Calculated properties

ScInN2 [R-3m] by DFT (PBEsol) → electron effective mass m* 0.71 m_e
PdGa [P213] by r2SCAN meta-GGA → theoretical VBM–CBM gap 0.0 eV
GaSb (gallium antimonide), biaxially strained by +1.5% in the (110) plane by DFT (PBEsol) → density ρ 5.468 g/cm³, mean nearest-neighbour distance 2.655 angstrom, shortest Sb nearest-neighbour distance 2.655 angstrom, d_max from Sb to its first coordination shell 2.672 angstrom; vs expt.: unstrained GaSb (F-43m): density = 5.619 g/cm³ (single crystal, 293 K)
antifluorite Li2Se [Fm-3m], +1.5% biaxial strain in the (001) plane by DFT (PBEsol) → volume 18 Å^3/atom; vs expt.: unstrained Li2Se (Fm-3m): volume = 18.05 Å³/atom (diffraction)
Ga2V [P6/mmm] by WC → average DOS within approximately ±0.2 eV of the Fermi level 0.721 states/eV per atom, ⟨vF⟩ 2.810 10⁵ m/s
BN [Fmm2] by GFN1-xTB (tight binding) → relative energy vs. the sphalerite-type polymorph 116.5 meV per atom
orthorhombic SiS2 [Ibam], +3.6% uniaxial strain along [100] by MACE-MPA-0+D3(BJ) (machine-learned potential) → E_strain 0.673 meV per atom, uniaxial stress (tension positive) 0.226 GPa
wurtzite magnesium telluride by PW91 → directionally averaged hole effective mass (harmonic mean) 0.460 m_e
AlGaP2 [P-4m2] by GFN1-xTB (tight binding) → volume 22 Å^3/atom
hexagonal-diamond germanium [P63/mmc], at a pressure of 6 GPa by DFT (PBEsol) → single-crystal elastic constant C44 39.69 GPa, Poisson's ratio (Voigt–Reuss–Hill average) 0.277, aggregate compressional wave velocity VP 5.334 km s⁻¹, transverse acoustic velocity vT in polycrystalline form 2.961 km s⁻¹, Debye temperature (elastic) 355.1 K; vs expt.: Ge (Fd-3m) at ambient pressure: Poisson's ratio = 0.27 (298 K), longitudinal speed of sound = 5400 m/s; Ge (cubic, Fd-3m) at ambient pressure: transverse speed of sound = 3.207 km/s (0 K); Ge (phase not stated) at ambient pressure: Debye temperature = 374 K (low-temperature value)
AlN2Y [P3m1], biaxially strained by +1% in the (0001) plane by DFT (PBEsol) → strain component in the direction normal to (0001) -1.143 %
AlCu [P4/mmm] by r2SCAN meta-GGA (remark: doubtful: it includes the strain energy of another functional's geometry) → enthalpy of mixing ΔH_mix with respect to pure Fm-3m copper and Fm-3m aluminum -172.0 meV per atom
BeHgS2 [R3m] by DFT (PBEsol) → frequency of the lowest Γ-point optical mode (negative values denote imaginary frequencies) 54.30 cm-1
CsCl-type CaCd by DFT (PBE) → average DOS within approximately ±0.2 eV of the Fermi level 0.673 states/eV per atom, ⟨vF⟩ 6.928 10⁵ m/s, Hill shear modulus 18.80 GPa, isotropic Young's modulus in the Voigt–Reuss–Hill (VRH) scheme 47.18 GPa, single-crystal elastic constant C11 45.33 GPa, single-crystal elastic constant C12 25.47 GPa
AlN3ScY [P3m1] by mBJ → theoretical VBM–CBM gap 1.3 eV
AlRuTi2 [P3m1] by DFT (PBEsol) → volume 15 Å^3/atom
Al3As4Sb [P-43m] by DFT-LDA (remark: doubtful: it includes the strain energy of another functional's geometry) → formation enthalpy -0.2 eV/atom
rutile hafnium oxide by r2SCAN+rVV10 → directionally averaged hole effective mass (harmonic mean) 1.912 m_e
L12 AgPt3 [Pm-3m] by r2SCAN meta-GGA (remark: doubtful) → average DOS within approximately ±0.2 eV of the Fermi level 0.875 states/eV per atom
B1 lead sulfide, initial structure: rock salt by DFT (PBEsol) → volume 26 Å^3/atom; vs expt.: volume = 25.86 Å³/atom (120 K, diffraction)
CuIrW2 [Pmm2] by DFT (PBEsol) → frequency of the lowest Γ-point optical mode (negative values denote imaginary frequencies) 85.94 cm-1
Al2TaTi [P4/mmm], periodic 1/1 multilayer by DFT (PBEsol) → volume 16 Å^3/atom
2H graphite (carbon), biaxially strained by -1% in the (0001) plane by DFT-LDA → E_strain 6.995 meV per atom, direction-averaged in-plane stress σip (positive for tension) -13.90 GPa
MoRu5 [P-6m2] by DFT (PBEsol) → average DOS within approximately ±0.2 eV of the Fermi level 0.920 states/eV per atom, Drude plasma energy ħω_p averaged over directions 7.236 eV, ħω_p,ab 7.497 eV, intraband plasma energy for polarisation parallel to the c axis 6.685 eV, orientation-averaged ρλ product 5.503 10⁻¹⁶ Ω m², basal-plane ρλ 5.401 10⁻¹⁶ Ω m²
Ag (silver), biaxially strained by -3% in the (001) plane, cell otherwise fixed by WC → average DOS within approximately ±0.2 eV of the Fermi level 0.247 states/eV per atom, ⟨vF⟩ 14.80 10⁵ m/s, Drude plasma energy ħω_p averaged over directions 9.524 eV, ħω_p,ab 9.521 eV, intraband plasma energy for polarisation parallel to the c axis 9.528 eV, orientation-averaged ρλ product 8.164 10⁻¹⁶ Ω m²; vs expt.: unstrained Ag (Fm-3m): plasma energy = 9 eV (approximate, Drude plasma energy), plasma energy = 9.01 eV, plasma energy = 8.9 eV (Drude fit to optical data)
fluorite-type lutetium dihydride, biaxially strained by +1.5% in the (001) plane by PET-MAD-S 1.6 (machine-learned potential) → frequency of the lowest Γ-point optical mode (negative values denote imaginary frequencies) 1028 cm-1
Al (aluminum) by r2SCAN meta-GGA → volume 16 Å^3/atom; vs expt.: volume = 16.41 Å³/atom (diffraction)
YB6 (yttrium hexaboride) [Pm-3m], at a pressure of 2.5 GPa by r2SCAN meta-GGA (remark: doubtful) → electrical resistivity at 300 K 50 uOhm cm; vs expt.: YB6 (Pm-3m) at ambient pressure: resistivity = 40 μΩ cm (ceramic, 298 K, hot-pressed, extrapolated to zero porosity)
SeSiTi [P4/nmm] by PET-OMAD-S (machine-learned potential) → volume 16 Å^3/atom
TaW7 [P-4m2] by EAM (force field) → single-crystal elastic constant C44 99.91 GPa, Poisson's ratio (Voigt–Reuss–Hill average) 0.292, aggregate compressional wave velocity VP 4.847 km s⁻¹, transverse acoustic velocity vT in polycrystalline form 2.628 km s⁻¹, Debye temperature (elastic) 340.9 K
PtAgCu2 [I-4m2] by r2SCAN meta-GGA → orientation-averaged ρλ product 9.544 10⁻¹⁶ Ω m², basal-plane ρλ 9.586 10⁻¹⁶ Ω m², ρλ along the c-axis 9.461 10⁻¹⁶ Ω m², Poisson's ratio (Voigt–Reuss–Hill average) 0.406
fluorite-type platinum dialuminide [Fm-3m] by DFT (PBEsol) → electrical resistivity at 300 K 7 uOhm cm